Calculated properties

Mg2Cd2ZnTe5 (R3m) was studied in hybrid DFT (HSE06), where its theoretical electronic band gap equals 2.04 eV.
Within r2SCAN+rVV10, Sb2Se2ICl (C2/m, no. 12) is found to have a hole effective mass (harmonic mean over directions) of 0.719 m_e.
ZrGe (Cmcm) (-3% biaxial strain in the (001) plane) was studied in DFT (r2SCAN), where its unit-cell parameter a equals 3.714 Å, its cell parameter along the b axis equals 9.839 Å, its lattice parameter c equals 3.977 Å, its crystal density equals 7.487 g/cm3, its mean nearest-neighbor separation equals 2.647 Å and its smallest first-neighbour distance of zirconium equals 2.672 Å.
Within hybrid DFT (HSE06), Mo4Ti3Ta (Pmmm, no. 47) (remark: without LO-TO splitting) is found to have a highest phonon wavenumber at q = 0 (without LO–TO splitting) of 257 cm^-1.
Within DFT (r2SCAN), WHfSi (Fmmm, no. 69) is found to have a formation energy of -0.43 eV atom⁻¹.
Within DFT (LDA), TiP-type MoC (P = 8 GPa) is found to have an electronic density of states near the Fermi level (within about 0.2 eV) of 0.347 states/eV per atom.
Sn2Se (Cmcm, no. 63) (P = 2 GPa) was studied in rVV10 (remark: without LO-TO splitting), where its highest phonon wavenumber at q = 0 (without LO–TO splitting) equals 204 cm^-1.
Bi2Sc3S (Immm, no. 71) was studied in SOGGA11, where its atomic volume equals 24.2 Å³ per atom.
ZnTeO4 (P2/c, no. 13) (+2.4% equibiaxial strain in (010)) was studied in hybrid DFT (HSE06), where its unit-cell parameter a equals 4.834 Å, its cell parameter along the b axis equals 5.557 Å, its lattice parameter c equals 5.158 Å, its crystal density equals 6.180 g/cm3, its mean nearest-neighbor separation equals 1.927 Å and its smallest first-neighbour distance of oxygen equals 1.852 Å.
Within PET-OMAD-S (machine-learned potential), KAuO2 (Cmcm) (+1.5% biaxial strain in the (001) plane) is found to have an atomic volume of 19.6 Å³ per atom. In experiments on unstrained KAuO2 (Pmmm), the volume is 15.75 Å³/atom (diffraction).
HfSc2Mn3Ge3 (Amm2) was studied in DFT (r2SCAN), where its total magnetic moment per atom equals 1.11 μB per atom.
Ca3SSe2 (Immm, no. 71) was studied in PET-OMat-S (machine-learned potential) (remark: without LO-TO splitting), where its highest phonon wavenumber at q = 0 (without LO–TO splitting) equals 218 cm^-1.